Simulation summary

Calculations on TaPt3Se8 (P2/m) (+1.2% biaxial strain in the (100) plane) with PBE+D3(BJ) yield an a of 5.313 Å, a cell parameter along the b axis of 3.735 Å, a c lattice constant of 12.82 Å, a D_calc of 9.126 g cm⁻³, a mean distance to the closest neighbouring atom of 2.541 Å and a shortest center-to-vertex distance in the Se coordination polyhedron of 2.521 Å.
Calculations on Ni2AlFe (P4/mmm) with PET-OMat-S (machine-learned potential) yield a lowest zone-center optical phonon frequency (negative if imaginary) of 157.8 cm^-1.
With DFT (PBEsol), we obtain for SnPI (Cm) (+1.12% shear strain between [010] and [001]) a mean distance to the closest neighbouring atom of 2.695 Å, a shortest center-to-vertex distance in the Sn coordination polyhedron of 2.524 Å and a largest Sn–ligand distance in the first coordination shell of 2.615 Å.
With TPSS, we obtain for SiSn (R-3m) a lowest zone-center optical phonon frequency (negative if imaginary) of 50.87 cm^-1.
With MACE-MPA-0 (machine-learned potential), we obtain for Ge2CO6 (C2) a bulk modulus B0 of 74 GPa.
With DFT (PBE), we obtain for HgSbSe2 (P3m1) an enthalpy of formation of -0.01 eV per atom.
With DFT (PBEsol), we obtain for CoNiGeSi (Pmc21) (-1.5% uniaxial strain along [100]) a DOS within ~0.2 eV of EF of 0.345 states/eV per atom, an E_strained − E_unstrained of 0.557 meV/atom and a uniaxial stress (tension positive) of -0.798 GPa.
Calculations on wurtzite gallium monoarsenide with GW (G₀W₀@PBE) yield a theoretical lowest direct bandgap of 1.276 eV. In the lab, GaAs (zincblende, F-43m) shows a band gap of 1.4 eV.
Calculations on FeCoPdNi (Pmmm) with DFT (PBEsol) yield an a of 3.559 Å, a cell parameter along the b axis of 3.582 Å, a c lattice constant of 3.692 Å, a D_calc of 9.875 g cm⁻³, a mean distance to the closest neighbouring atom of 2.525 Å and a shortest center-to-vertex distance in the Fe coordination polyhedron of 2.525 Å.
Calculations on CdZnTe2 (P3m1) (-3% biaxial strain in the (0001) plane) with bond-order (force field) yield an E_strained − E_unstrained of 11.68 meV/atom and a half-trace of the in-plane stress tensor (compression negative) of -2.231 GPa.
Calculations on CuInSn2O6 (R3) with AM05 (remark: doubtful: it includes the strain energy of another functional's geometry) yield an enthalpy of formation of -1.32 eV per atom.
Calculations on InCoF4 (P-43m) with DFT (PBEsol) yield an enthalpy of formation of -1.67 eV per atom.
With DFT (PBEsol), we obtain for W3MoSi8 (P2/m) (-2.4% biaxial strain in the (010) plane) a volume per atom of 12.8 Å³ per atom.
With DFT (PBEsol), we obtain for EuAu2Sn (Fm-3m) (+2.4% biaxial strain in the (110) plane, other dimensions held) an average Fermi velocity of 3.176 10⁵ m/s, a highest spin magnetic moment among all atomic sites of 6.629 μ_B, an E_strained − E_unstrained of 12.67 meV/atom and a half-trace of the in-plane stress tensor (compression negative) of 3.609 GPa.
Calculations on iron monoselenide (Cmme) (at 1 GPa) with DFT-LDA yield a volume per atom of 17.2 Å³ per atom. As measured, FeSe (P4/nmm) at ambient pressure has a volume of 19.65 Å³/atom (293 K, diffraction).
With WC, we obtain for W2TaGeSi5 (Cm) a DOS within ~0.2 eV of EF of 0.257 states/eV per atom.